Calculated properties

InS [P-6m2]
functional: r2SCAN+D3(BJ)
unit-cell parameter a: 3.872 Å
unit-cell edge length c: 16.27 Å
volumetric mass density: 4.620 g/cc
mean nearest-neighbour distance: 2.521 Å
minimum nearest-neighbour distance for In: 2.520 Å
observed: InS (Pnnm): density = 5.18 g/cm³

orthorhombic AlAgKF$_5$ [Pmmm, orthorhombic], +3.38% shear deformation between [001] and [100]
functional: r2SCANh
calculated minimum direct energy gap: 4.892 eV

orthorhombic In$_3$PAs$_2$ [C222, orthorhombic]
functional: PBEsol
heat of formation: -0.2 eV per atom

hexagonal GeSe [P6$_3$/mmc, hexagonal]
functional: rev-vdW-DF2
density of states within about 0.2 eV of the Fermi energy: 0.144 states/eV per atom
E − E$_{rocksalt}$: 71.99 meV atom⁻¹

Sb2Se3 [Pnnm]
functional: LAK
remark: doubtful: it includes the strain energy of another functional's geometry
heat of formation: -0.1 eV per atom
observed: Sb2Se3 (Pnma): formation enthalpy = -128.7 kJ/mol (298.15 K)

monoclinic Ga$_2$ZnS$_2$Se$_2$ [C2, monoclinic]
functional: SevenNet-l3i5 (machine-learned potential)
remark: without LO-TO splitting
ω$_{max}$(Γ): 319 cm-1

Y3Si6N11 [P4bm]
functional: PBE
cell volume per atom: 12 Å³ per atom

tetragonal Ni$_3$Pt$_2$Co$_4$Fe$_5$ [P4mm, tetragonal], uniaxial strain ∥ [001]: -3%
functional: PBE
density of states within about 0.4 eV of the Fermi energy: 0.974 states/eV per atom
spin polarization near the Fermi level: -57.53 %
highest spin magnetic moment among all atomic sites: 2.802 Bohr magnetons
strain energy E$_s$: 2.896 meV atom⁻¹
uniaxial stress σ (positive in tension): -2.522 GPa

tetragonal SnTaBa$_2$O$_6$ [P4/mmm, tetragonal], at p = 2.5 GPa
functional: PBE
unit-cell parameter a: 4.161 Å
unit-cell edge length c: 8.455 Å
volumetric mass density: 7.604 g/cc
mean nearest-neighbour distance: 2.214 Å
average nearest-neighbor distance at the 12-coordinate Ba site: 2.960 Å

rutile (TiO$_2$)
functional: rev-vdW-DF2
cell volume per atom: 11 Å³ per atom
observed: volume = 10.39 Å³/atom (diffraction)

L10 NiFe [P4/mmm], -4.5% biaxial strain in the (001) plane
functional: PBE
density of states within about 0.2 eV of the Fermi energy: 0.741 states/eV per atom
average v$_F$: 4.067 10⁵ m/s
spin polarization near the Fermi level: -17.59 %
highest spin magnetic moment among all atomic sites: 2.346 Bohr magnetons
strain energy E$_s$: 44.85 meV atom⁻¹
average in-plane normal stress (+ tensile, − compressive): -14.90 GPa
observed: unstrained Fe0.5Ni0.5 (alloy, Fm-3m): ordered moment = 2.6 μB (for Fe, neutron diffraction and magnetometry)

cubic ScN [Fm-3m, cubic], fixed InN cell
functional: MACE-MPA-0 (machine-learned potential)
remark: without LO-TO splitting
ω$_{max}$(Γ): 180 cm-1
observed: ScN (Fm-3m): highest zone-centre phonon = 340.7 cm⁻¹ (film, spectroscopic ellipsometry)

V2HfCN2 [P3m1]
functional: MACE-MPA-0 (machine-learned potential)
c$_{44}$: 152.8 GPa
ν$_{VRH}$: 0.286
longitudinal wave velocity of the polycrystalline aggregate: 7.009 km/s
speed of sound (shear waves, polycrystal): 3.839 km/s
Debye characteristic temperature from elastic data: 594.9 K

monoclinic Au$_2$P$_3$ [C2/m, monoclinic], uniaxial strain ∥ [001]: +3%
functional: PBEsol
calculated E$_g$: 0.0 eV

CuInW2O8 [C2/c]
functional: PBEsol
hole eff. mass (directional harmonic avg.): 1.579 mₑ

rhombohedral VTi$_4$CN$_4$ [R3m, rhombohedral], +0.75% biaxial strain parallel to (0001)
functional: SevenNet-l3i5 (machine-learned potential)
cell volume per atom: 10 Å³ per atom

tetragonal ordered Si$_{0.5}$Ge$_{2.5}$N$_4$ [I-4, tetragonal]
functional: PBE0
calculated minimum direct energy gap: 4.466 eV

rhombohedral ordered CdSe$_{0.5}$Te$_{0.5}$ [R3m, rhombohedral], +3% biaxial strain parallel to (0001)
functional: PET-OMat-S (machine-learned potential)
cell volume per atom: 34 Å³ per atom

orthorhombic BiSnMn [Fmmm, orthorhombic]
functional: LDA
density of states within about 0.2 eV of the Fermi energy: 0.609 states/eV per atom
spin polarization near the Fermi level: -15.76 %
polycrystalline shear modulus in the Voigt-Reuss-Hill approximation: 29.67 GPa
Hill-averaged Young's modulus: 76.80 GPa
highest spin magnetic moment among all atomic sites: 3.340 Bohr magnetons
ν$_{VRH}$: 0.294

1T-SnSe$_2$
functional: rev-vdW-DF2
calculated minimum direct energy gap: 0.678 eV
observed: smallest direct gap = 1.62 eV (CdI2 type (C6), direct transition, optical absorption)

monoclinic Ga$_3$In$_2$P$_3$As$_2$ [Cm, monoclinic]
functional: LDA
remark: doubtful: the gap is so narrow that the bands may be inverted
m$_e$*: 0.02 mₑ

CrGaF5 [Immm], +3% biaxial strain in the (010) plane
functional: PBEsol
unit-cell parameter a: 3.861 Å
length of lattice vector b: 6.172 Å
unit-cell edge length c: 7.872 Å
volumetric mass density: 3.837 g/cc
mean nearest-neighbour distance: 1.922 Å
shortest Ga–X distance (X in the first shell): 1.878 Å

orthorhombic CuK$_2$As [Cmcm, orthorhombic], at p = 3 GPa
functional: optB88-vdW
remark: doubtful
hole eff. mass (directional harmonic avg.): 2.833 mₑ

tetragonal ordered InAs$_{0.5}$Sb$_{0.5}$ [P-4m2, tetragonal], at p = 1.5 GPa
functional: PBE
volume change: -3.251 %

cubic AgMo [Pm-3m, cubic]
functional: RPBE
remark: without LO-TO splitting
ω$_{max}$(Γ): 165 cm-1

Ba2TiTaO6 [P4/mmm], -3% biaxial strain in the (001) plane
functional: PBEsol
unit-cell parameter a: 3.912 Å
unit-cell edge length c: 8.243 Å
volumetric mass density: 7.891 g/cc
mean nearest-neighbour distance: 2.133 Å
shortest O–X distance (X in the first shell): 1.956 Å
first-shell O bond distance (max.): 2.088 Å

WZ InAs, +1.2% biaxial strain parallel to (11-20)
functional: GFN1-xTB (tight binding)
remark: without LO-TO splitting
ω$_{max}$(Γ): 228 cm-1
observed: InAs (P63mc): highest zone-centre phonon = 217.2 cm⁻¹ (nanostructure, 78 K, Raman scattering)

tetragonal AlLaO$_3$ [I4/mcm, tetragonal], uniaxial strain ∥ [001]: +3%
functional: RPBE
strain energy E$_s$: 6.158 meV atom⁻¹
uniaxial stress σ (positive in tension): 6.119 GPa

hexagonal CO$_2$ [P6$_4$22, hexagonal]
functional: PBEsol
cell volume per atom: 8 Å³ per atom
observed: CO2 (Pa-3): volume = 14.82 Å³/atom (150 K, diffraction)

MoSSe [P-6m2], +1% uniaxial strain along [0001], other dimensions held
functional: PBE0@PBE
calculated minimum direct energy gap: 2.179 eV

rhombohedral Ge$_5$C$_3$ [R3m, rhombohedral], at p = 2 GPa
functional: GFN1-xTB (tight binding)
remark: doubtful: it relaxed to a cell whose proportions differ from the given one's by over 8%
density of states within about 0.2 eV of the Fermi energy: 0.279 states/eV per atom

trigonal Pb$_2$CGe [P3m1, trigonal]
functional: LDA
Debye characteristic temperature from elastic data: 208.8 K